We ran WC on the (0001) surface of Ge [P63/mmc] (7.4 Å film) and found that its E_vac − EF is 3.65 eV. When Ge (cubic, Fd-3m) is measured, the work function is 4.8 eV (300 K).

When the (100) surface of CoP [Pnma] (10.0 Å film) is calculated with DFT-r2SCAN, the E_vac − EF is 5.21 eV.

When a hcp cobalt(0001) slab [P6_3/mmc] (12.1 Å thin film) is calculated with DFT-PBE, the E_vac − EF is 4.96 eV. As measured, it has a work function of 5.2 eV (single crystal, (0001) face, angle-resolved photoemission).

When a Sn2GePb(11-20) slab [P3m1] (9.0 Å thin film) is calculated with DFT-PBE (remark: doubtful), the E_vac − EF is 3.93 eV.

When the (010) surface of FeB-type TiSi [Pnma] (5.4 Å film) is calculated with DFT-PBE, the E_vac − EF is 4.04 eV.

When the (110) surface of beta-brass (CuZn) [Pm-3m] (8.4 Å film) is calculated with r2SCAN+D3(BJ), the E_vac − EF is 4.60 eV.

We ran DFT-PBEsol on the (010) surface of Th2SiGe [Pmc21] (11.7 Å film) and found that its E_vac − EF is 3.45 eV.

We ran DFT-PBEsol on a tantalum hemicarbide(001) slab [Pbcn] (5.4 Å thin film) and found that its E_vac − EF is 3.89 eV.

We ran DFT-PBEsol on a neutral S antisite on the Ge site (next to 1 S and 2 Se) in a sheet of ordered GeS0.5Se0.5 (supercell of 32 atoms) (remark: doubtful: the k-mesh, or the interpolation on it, may be too coarse) and found that its E_vac − EF is 4.28 eV.

We ran vdW-DF-cx on a NiRu(110) slab [P4/mmm] (7.2 Å thin film) and found that its E_vac − EF is 5.14 eV.

We ran DFT-r2SCAN on a sheet of 4H-NbSe2 [P-6m2] (3 layers) and found that its E_vac − EF is 5.73 eV. Experimentally, NbSe2 (P63/mmc) has a work function of 5.9 eV.

When the (010) surface of ScInN2 [C2/m] (4.8 Å film) is calculated with vdW-DF-cx, the E_vac − EF is 3.90 eV.

When a half-Heusler niobium iron antimonide(110) slab (6.3 Å thin film) is calculated with DFT-PBE (remark: doubtful), the E_vac − EF is 4.12 eV.

We ran PW91 on a sheet of ordered ZrTe0.5Se1.5 and found that its E_vac − EF is 5.04 eV.

We ran DFT-r2SCAN on a CoPtSi2(100) slab [Pmn2_1] (10.3 Å thin film) and found that its E_vac − EF is 4.81 eV.

We ran DFT (LDA) on a sheet of carbon [R-3m] (3-layer) (remark: doubtful) and found that its E_vac − EF is 4.52 eV. Measurements on C (graphene, P63/mmc) find a work function of 4.6 eV (monolayer).

When a WGeSi(110) slab [I4mm] (6.9 Å thin film) is calculated with vdW-DF, the E_vac − EF is 4.21 eV.

When a sheet of Bi2Te3-type indium(III) telluride (3-layer) is calculated with PBE+D4, the E_vac − EF is 5.25 eV.

When the (0001) surface of TaGe2 [P6222] (6.7 Å film) is calculated with BLYP, the E_vac − EF is 3.95 eV.

When a (001) film of tantalum carbide (roughly 13 angstroms thick) is calculated with DFT-PBE, the E_vac − EF is 3.63 eV.

We ran PBE+D3(BJ) on a sheet of 1T-tantalum disulfide [P-3m1] (2-layer) and found that its E_vac − EF is 5.12 eV. Experimentally, TaS2 (P-3m1) has a work function of 5.2 eV.

When a β-diplatinum silicide(10-10) slab (22.5 Å thin film) is calculated with DFT-PBEsol, the E_vac − EF is 5.22 eV. As measured, Pt2Si (I4/mmm) has a work function of 5.6 eV (approximate mid-value of reported values).

We ran PBE+D3(BJ) on a sheet of molybdenum diselenide [P2_1/m] (2-layer) and found that its E_vac − EF is 5.05 eV. Experimentally, MoSe2 (phase not stated) has a work function of 4.3 eV (monolayer, 298 K, n-type, transferred onto graphene on SiC, Kelvin probe microscopy).

We ran DFT-PBE on the (110) surface of MoGeSi [I4mm] (11.5 Å film) and found that its E_vac − EF is 4.16 eV.

We ran DFT (LDA) on the (110) surface of CoRu [P4/mmm] (10.8 Å film) (remark: doubtful) and found that its E_vac − EF is 5.27 eV.

When a CoFe(10-10) slab [R-3m] (5.7 Å thin film) is calculated with DFT-PBEsol, the E_vac − EF is 4.63 eV.

When a dhcp palladium(10-10) slab (9.5 Å thin film) is calculated with DFT-PBEsol, the E_vac − EF is 5.31 eV. Measurements on Pd (Fm-3m) find a work function of 5.12 eV (given as minus the chemical potential of the bulk metal).

We ran DFT-PBEsol on an ordered Ta0.5Nb0.5As0.5P0.5(010) slab [Imm2] (6.8 Å thin film) and found that its E_vac − EF is 4.73 eV.

When an orthorhombic platinum monogermanide(001) slab (9.3 Å thin film) is calculated with DFT-PBE, the E_vac − EF is 4.63 eV.

We ran r2SCAN+rVV10 on a (100)-oriented surface of löllingite (iron diarsenide) (13.1 Å thin film) and found that its E_vac − EF is 4.91 eV.

When a hexagonal hafnium diboride(11-20) slab (9.4 Å thin film) is calculated with DFT (LDA), the E_vac − EF is 4.56 eV. As measured, HfB2 (P6/mmm) has a work function of 3.6 eV (298 K).

When an indium antimonide(100) slab [Imm2] (14.0 Å thin film) is calculated with DFT-PBE, the E_vac − EF is 4.07 eV. Measurements on InSb (zinc blende, F-43m) find a work function of 4.77 eV.